{"formula": "Ge9Si", "sg": "R3m", "case": "-1.5% biaxial strain in the (0001) plane", "xc": "GFN1-xTB (tight binding)", "remark": "doubtful: the gap is so narrow that the bands may be crossed or inverted", "computed band gap [eV]": 0.02}
{"formula": "TiV", "sg": "R-3m", "xc": "WC", "remark": "doubtful: it includes the strain energy of another functional's geometry", "E − E(P-6m2) [meV/atom]": -4.53}
{"formula": "wurtzite Si0.5Ge0.5", "xc": "DFT (LDA)", "frequency of the lowest Γ-point optical mode (negative values denote imaginary frequencies) [cm^-1]": 72.48}
{"formula": "ferberite (FeWO4)", "sg": "P2/c", "case": "spins ferromagnetic", "xc": "DFT-PBEsol", "DOS near EF (about ±0.4 eV) [states/eV per atom]": 0.481, "spin polarization around the Fermi energy [%]": -99.83, "maximum local spin moment [Bohr magnetons]": 3.406, "measured": "FeWO4 (P2/c): ordered moment 4.75 μB (for Fe, 30 K, neutron powder diffraction)"}
{"formula": "CuScO2 (copper scandium oxide)", "sg": "P4/mmm", "xc": "SCAN", "computed band gap [eV]": 0.00, "measured": "CuScO2 (phase not stated): optical gap 3.3 eV"}
{"formula": "Al2CoRh", "sg": "Imm2", "xc": "MACE-MPA-0 (machine-learned potential)", "remark": "without LO-TO splitting", "highest-frequency Γ mode without LO–TO splitting [cm^-1]": 344}
{"formula": "Janus SSeSn", "sg": "P3m1", "xc": "DFT-HSE06", "computed band gap [eV]": 1.33, "measured": "SSeSn (alloy, P-3m1): band gap 1.59 eV (nanostructure, diffuse reflectance)"}
{"formula": "ordered Si0.5Sn0.5", "sg": "I-4m2", "xc": "DFT-r2SCAN", "average volume per atom [Å³/atom]": 21.5}
{"formula": "ordered Mg0.75Zn0.25O", "sg": "C2/m", "xc": "DFT-PBEsol", "bulk modulus B [GPa]": 167}
{"formula": "AgInZr2", "sg": "P4mm", "case": "same cell size and shape as Ti2AgIn", "xc": "DFT (LDA)", "DOS near EF (about ±0.2 eV) [states/eV per atom]": 0.743, "Fermi-surface average of vF [10⁵ m/s]": 3.583}
{"formula": "SnGe", "sg": "Fmmm", "xc": "LAK", "DOS near EF (about ±0.2 eV) [states/eV per atom]": 0.367, "Fermi-surface average of vF [10⁵ m/s]": 8.910}
{"formula": "Ag3InLi4S4", "sg": "P-43m", "xc": "DFT (LDA)", "electron effective mass m* [m0]": 0.54}
{"formula": "AlCl2FeO2", "case": "ultrathin sheet", "xc": "revPBE", "remark": "not the ground state; doubtful", "vacuum work function [eV]": 6.17}
{"formula": "BaO6SrZr2", "sg": "Amm2", "xc": "DFT-HSE06", "computed band gap [eV]": 4.73}
{"formula": "GeNi2Pt2Si3", "sg": "Pm", "case": "ε_biax = +0.8% in the (001) plane", "xc": "SevenNet-0 (machine-learned potential)", "energy relative to the unstrained structure [meV/atom]": 0.881, "mean in-plane stress σ∥ (positive = tensile) [GPa]": 1.239}
{"formula": "ordered W0.5Mo0.5", "sg": "Cmmm", "case": "+0.5% [001] uniaxial strain", "xc": "DFT-PBE", "DOS near EF (about ±0.2 eV) [states/eV per atom]": 0.532, "Fermi-surface average of vF [10⁵ m/s]": 7.783, "energy relative to the unstrained structure [meV/atom]": 0.344, "uniaxial stress (tension positive) [GPa]": 1.643}
{"formula": "Al8Te3Se3S2", "sg": "Pm", "xc": "PET-OMAD-S+D3(BJ) (machine-learned potential)", "isotropic shear modulus μ (Hill approximation) [GPa]": 15.82, "Young's modulus (Voigt–Reuss–Hill average) [GPa]": 40.93, "polycrystalline Poisson's ratio ν (Hill average)": 0.294}
{"formula": "ordered GaAs0.2Sb0.8", "sg": "P4/mmm", "xc": "DFT-PBE", "average volume per atom [Å³/atom]": 23.2}
{"formula": "CuNa4O3", "sg": "Cc", "xc": "DFT (LDA)", "maximum local spin moment [Bohr magnetons]": 0.451}
{"formula": "AlIn2LuO6", "sg": "R3", "xc": "DFT-PBE", "remark": "doubtful: it includes the strain energy of another functional's geometry", "heat of formation [eV per atom]": -2.29}
{"formula": "TaW2", "sg": "Fmmm", "case": "-2.4% [001] uniaxial strain", "xc": "EAM (force field)", "energy relative to the unstrained structure [meV/atom]": 9.690, "uniaxial stress (tension positive) [GPa]": -7.771}
{"formula": "SiC", "sg": "Amm2", "case": "+3% biaxial strain in the (001) plane, other dimensions held", "xc": "PET-OMAD-S (machine-learned potential)", "frequency of the lowest Γ-point optical mode (negative values denote imaginary frequencies) [cm^-1]": 186.2}
{"formula": "Cd2O4SnZn", "sg": "Pm", "case": "ε_biax = -2.4% in the (001) plane", "xc": "PBE+D3(BJ)", "average volume per atom [Å³/atom]": 14.8}
{"formula": "CaBrCl (calcium bromide chloride)", "sg": "P2/m", "case": "ε_biax = -1.2% in the (001) plane", "xc": "DFT-PBEsol", "unit-cell parameter a [Å]": 6.448, "cell parameter along the b axis [Å]": 4.172, "unit-cell edge length c [Å]": 6.649, "ρ_calc [g cm⁻³]": 2.894, "mean nearest-neighbour (NN) spacing [Å]": 2.768, "d_min(Br–first shell) [Å]": 2.850}
{"formula": "C2GaNb", "sg": "P6_3mc", "xc": "DFT-r2SCAN", "electron effective mass m* [m0]": 0.40}
{"formula": "MgZnO2", "sg": "Cm", "xc": "GLLB-SC", "electron effective mass m* [m0]": 0.35}
{"formula": "hexagonal lithium peroxide", "case": "(0001)-plane biaxial strain: +1.5%, cell clamped out of plane", "xc": "DFT-PBEsol", "energy relative to the unstrained structure [meV/atom]": 1.933, "mean in-plane stress σ∥ (positive = tensile) [GPa]": 3.287}
{"formula": "AgAuCl6CsRb", "sg": "F-43m", "xc": "DFT-PBEsol", "DOS near EF (about ±0.2 eV) [states/eV per atom]": 0.215}
{"formula": "ordered MoS0.75Te1.25", "sg": "Cm", "case": "-1.5% [100] uniaxial strain", "xc": "r2SCAN+rVV10", "unit-cell parameter a [Å]": 27.54, "cell parameter along the b axis [Å]": 3.399, "unit-cell edge length c [Å]": 5.877, "ρ_calc [g cm⁻³]": 6.894, "mean nearest-neighbour (NN) spacing [Å]": 2.590, "d_min(Mo–first shell) [Å]": 2.422}
{"formula": "Bi2GdY", "sg": "R-3m", "xc": "PBEsol+U", "remark": "doubtful", "DOS near EF (about ±0.2 eV) [states/eV per atom]": 0.161, "spin polarization around the Fermi energy [%]": 8.43}
{"formula": "In6CrO12", "sg": "R-3", "xc": "SCAN", "remark": "doubtful", "electron effective mass m* [m0]": 2.06}
{"formula": "MoS2Se2W", "case": "ultrathin sheet", "xc": "DFT-PBE", "computed smallest direct gap [eV]": 1.476}